DFT results

YRu2GeSi (space group I4mm, no. 107), +3% biaxial strain in (001), no Poisson relaxation / r2SCAN / lowest optical-branch frequency at the BZ center (negative for an imaginary mode): 110.4 cm⁻¹
MgCd3SeTe3 (space group P3m1, no. 156), +1.5% uniaxial deformation along [11-20] / PET-MAD-S 1.6 (machine-learned potential) / lowest optical-branch frequency at the BZ center (negative for an imaginary mode): 22.27 cm⁻¹
BaRh2GaAs (space group I4mm, no. 107), biaxial ε∥ = -1%, (100) plane / r2SCAN / lowest optical-branch frequency at the BZ center (negative for an imaginary mode): 91.69 cm⁻¹
Cs2SnCl4Br2 (space group C2/m, no. 12) / PET-OMAD-S (machine-learned potential) / lowest optical-branch frequency at the BZ center (negative for an imaginary mode): 35.87 cm⁻¹
MgHfF6 (space group R-3, no. 148) / LDA / lowest optical-branch frequency at the BZ center (negative for an imaginary mode): -52.49 cm⁻¹
ordered Sn0.75Ge0.25O2 (space group P-4m2, no. 115), biaxial ε∥ = +1%, (110) plane / r²SCAN+D3(BJ)-ATM / lowest optical-branch frequency at the BZ center (negative for an imaginary mode): 55.45 cm⁻¹ / average high-frequency dielectric constant: 3.817 / static refractive index n(0) averaged over directions: 1.954
BaSrCu2S2F2 (space group P4mm, no. 99) / BEEF-vdW / lowest optical-branch frequency at the BZ center (negative for an imaginary mode): 42.62 cm⁻¹
CaZn2P2 (space group P-3m1, no. 164), +3% uniaxial deformation along [11-20] / r2SCAN / lowest optical-branch frequency at the BZ center (negative for an imaginary mode): 89.73 cm⁻¹ / average lattice thermal conductivity at 300 K: 5.819 W/(m·K) / κ_lat ⊥ c at 300 K: 6.384 W/(m·K) / c-axis phonon thermal conductivity κph at T = 300 K: 4.690 W/(m·K) / direction-averaged lattice contribution to the thermal conductivity at 300 K with every element isotopically pure: 5.992 W/(m·K) [experiment: unstrained CaZn2P2 (P-3m1): thermal conductivity = 3.3 W/(m K) (295 K, experimental lattice thermal conductivity)]
Ca2PdAu (space group Fm-3m, no. 225), biaxial ε∥ = +0.5%, (110) plane / HSE06 / lowest optical-branch frequency at the BZ center (negative for an imaginary mode): 45.55 cm⁻¹
Zn2Ni3In (space group R-3m, no. 166) / PET-OMat-S (machine-learned potential) / lowest optical-branch frequency at the BZ center (negative for an imaginary mode): -40.59 cm⁻¹
Mg6ZnSi (space group Pm-3, no. 200) / HSE06 / lowest optical-branch frequency at the BZ center (negative for an imaginary mode): 82.03 cm⁻¹
ordered ZrS1.5Te0.5 (space group P3m1, no. 156), at the lattice parameters of Pt2S3Te / r²SCAN+D3(BJ) / lowest optical-branch frequency at the BZ center (negative for an imaginary mode): 69.59 cm⁻¹
WFe3 (space group Pm-3m, no. 221) / HISS (remark: doubtful) / lowest optical-branch frequency at the BZ center (negative for an imaginary mode): 165.4 cm⁻¹
CrPd3 (space group Pm-3m, no. 221), at the lattice parameters of CrRh3 / rVV10 / lowest optical-branch frequency at the BZ center (negative for an imaginary mode): 162.2 cm⁻¹
Cs4Sn3PbSb4 (space group P3m1, no. 156), biaxial ε∥ = -0.8%, (10-10) plane / SevenNet-0 (machine-learned potential) / lowest optical-branch frequency at the BZ center (negative for an imaginary mode): 11.20 cm⁻¹
Zn2Cd2Se2TeS (space group P1) / PBEsol / lowest optical-branch frequency at the BZ center (negative for an imaginary mode): 48.85 cm⁻¹